Task: estimate the PBEsol result for Hf3GeO8 (space group Pmmm, #47) (on the lattice of Hf3WO8).
Answer: mean distance to the nearest neighbour 2.133 Å and mean distance from the Ge site to its 8 nearest neighbours 2.116 Å

Task: estimate the r2SCAN result for NbPBr (space group P-6m2, #187) (on the lattice of NbPCl).
Answer: density of states within about 0.2 eV of the Fermi level 0.398 states/eV per atom

Experiment gives MnTe (NiAs type, P63/mmc) at ambient pressure an ordered moment of 5 μB (for Mn).
Q: What does PW91 give for zincblende manganese telluride (at 3 GPa)?
A: The density of states within about 0.2 eV of the Fermi level is 0.554 states/eV per atom, the mean Fermi velocity is 2.252 10⁵ m/s, the spin polarisation near the Fermi level is -46.19 % and the largest spin moment on one atom is 4.304 μB.

Task: estimate the LDA result for InGaAsSb (space group R3m, #160) (-1.5% biaxial strain in the (0001) plane).
Answer: strain normal to the (0001) plane 0.972 %

Task: estimate the PBE+D3(BJ) result for SnCuO2 (space group P4/nmm, #129).
Answer: formation energy -0.87 eV per atom

Task: estimate the PBE result for LuCo4B (space group P6/mmm).
Answer: formation energy -0.33 eV per atom

Task: estimate the LDA result for HfZr2TiN4 (space group Cccm, #66) (remark: doubtful: it includes the strain energy of another functional's geometry).
Answer: energy relative to the I4/mmm order -12.11 meV/atom

Task: estimate the PBEsol result for NbCo2 (space group Fd-3m).
Answer: density of states within about 0.2 eV of the Fermi level 1.568 states/eV per atom

Task: estimate the PBE result for GeSb (space group Pm-3m).
Answer: volume 23.0 Å³ per atom

Task: estimate the PBE result for InAlP2 (space group P3m1) (-0.5% biaxial strain in the (0001) plane).
Answer: static dielectric constant 11.9

Task: estimate the PET-OMat-S (machine-learned potential) result for Ga6PAs2Sb3 (space group P3m1, #156).
Answer: bulk modulus 52 GPa

Task: estimate the PBE+D3(BJ) result for TaTe2 (space group R-3m) (+1.5% uniaxial strain along [11-20]).
Answer: lowest optical phonon at the zone centre (negative if imaginary) 110.2 cm⁻¹

Measurements on unstrained LuAu (Pm-3m) find a volume of 21.35 Å³/atom (diffraction).
Q: What does WC give for B2 LuAu (space group Pm-3m) (+3% biaxial strain in the (001) plane)?
A: The volume is 21.7 Å³ per atom.

Task: estimate the LDA result for a sheet of InI (-0.5% uniaxial strain in its plane, at right angles to a shortest lattice vector).
Answer: electron effective mass 0.20 electron masses

As measured, unstrained GaN (F-43m) has a highest zone-centre phonon of 552 cm⁻¹.
Task: estimate the PET-OMat-S (machine-learned potential) result for beta-gallium nitride (+1.2% biaxial strain in the (110) plane) (remark: without LO-TO splitting).
Answer: highest zone-center phonon 505 cm⁻¹

Q: What does PBEsol give for TaVWN3 (space group Amm2, #38)?
A: The volume is 9.8 Å³ per atom.